2H-molybdenum disulphide, W_Mo, biaxial ε∥ = +1.5% on (0001), doping level 1/8 | PBE0 | calculated widest gap near the Fermi level 2.012 eV | calculated gap between filled and empty levels 2.012 eV
IrCo2Ni (P21/m, monoclinic), (100) slab, film 15.4 angstroms in thickness | PBE | density of states within about 0.2 eV of the Fermi level 1.252 states/eV per atom | spin polarisation near the Fermi level -40.73 % | largest spin moment on one atom 2.026 μB
Mg2ZnO3 (C2/m, monoclinic) | PBE | lattice constant a 5.245 Å | lattice constant b 9.078 Å | lattice constant c 5.235 Å
In2GaAs3 (P3m1), (11-20) surface, 4.3 Å film | HSE06 | ionization potential 5.57 eV
Sr2F3Cl (R3m, rhombohedral) | GLLB-SC (remark: doubtful) | hole mass (harmonic mean over directions) 3.288 m_e
In6Te2Se3S (Cm, monoclinic) | PBEsol+D3(BJ) | calculated band gap 0.55 eV
Fe6AlInC2 (Fm-3m, cubic) | SevenNet-l3i5 (machine-learned potential) | energy of formation -0.12 eV per atom
skippenite (Bi2Se2Te) (R-3m) | rev-vdW-DF2 | volume 31.6 Å³ per atom [experiment: volume 29.43 Å³/atom (diffraction)]
zinc oxide (ZnO), (10-10) slab, film 5.6 angstroms in thickness | PBE+D3(BJ) | electron affinity 4.46 eV [experiment: electron affinity 4.6 eV ((10-10) face)]
AgCuS2 (P21/c, monoclinic), (010) slab, film 4.7 angstroms in thickness | PBEsol+D3(BJ) | density of states within about 0.2 eV of the Fermi level 0.987 states/eV per atom
In4AlAs5 (R3m), (11-20) surface, 8.6 Å film | PBE | electron affinity 4.06 eV
tantala (Ta2O5) (Pmmn, orthorhombic), (010) slab, film 13.0 angstroms in thickness | HSE06@PBE | calculated smallest direct gap 3.788 eV [experiment: bulk Ta2O5 (Amm2): band gap 4.0 eV (powder, diffuse reflectance)]
ordered Ta0.5Nb0.5C (P-6m2, hexagonal), (11-20) slab, film 6.0 angstroms in thickness | PBE | density of states within about 0.2 eV of the Fermi level 0.428 states/eV per atom
Hf2TaNbC4 (P2/m, monoclinic), B_C (next to 3 Hf, 1 Nb and 2 Ta), 6.25% B-doped | PBEsol | lattice constant a 5.540 Å | lattice constant b 3.197 Å | lattice constant c 5.554 Å | mean distance from the doped site to its 6 nearest neighbours 2.286 Å | change in volume per atom 0.584 %
tetragonal zirconium dioxide, (100) slab, film 3.6 angstroms in thickness | PBE | ionization potential 6.33 eV
LaMn2Si2 (I4/mmm, tetragonal), (101) slab, film 7.5 angstroms in thickness | PBE | net moment 0.92 μB per atom
TiSiGe (P2/c, monoclinic) | PBEsol | energy of formation -0.58 eV per atom
Si6GeCSn4 (Pm, monoclinic), Al_Si (site 2 of 6), 16.7% Al-doped | r2SCAN | lattice constant a 5.792 Å | lattice constant b 3.595 Å | lattice constant c 12.81 Å | mean distance from the doped site to its 4 nearest neighbours 2.483 Å | change in volume per atom -0.174 %
D019 ZrNi3 (P63/mmc), neutral Ni vacancy, 24-atom cell, Ni-rich | r²SCAN+rVV10 (remark: doubtful: it includes the strain energy of another functional's geometry) | defect formation energy 1.74 eV
TaW2Mo2N5 (P-6m2, hexagonal) | PET-OMat-S (machine-learned potential) | shear modulus (Hill average) 137.6 GPa | Young's modulus (Hill average) 364.8 GPa | elastic constant C11 577.6 GPa | elastic constant C12 202.5 GPa | elastic constant C13 249.9 GPa | elastic constant C33 578.2 GPa
zinc-blende CdS (F-43m), (110) surface, 14.4 Å film | WC | calculated smallest direct gap 1.417 eV [experiment: bulk CdS (sphalerite, F-43m): band gap 2.42 eV (298 K)]
HfZrN2O (Cm, monoclinic) | r2SCAN (remark: doubtful: it includes the strain energy of another functional's geometry) | energy of formation -2.43 eV per atom
WMo2, (010)-oriented slab, roughly 9 Å in thickness, a {110} face of the cubic parent, outermost molybdenum substituted with rhenium | r2SCAN | work function 4.93 eV
PtSeTe (P3m1, trigonal) | PW91 | density of states within about 0.4 eV of the Fermi level 0.320 states/eV per atom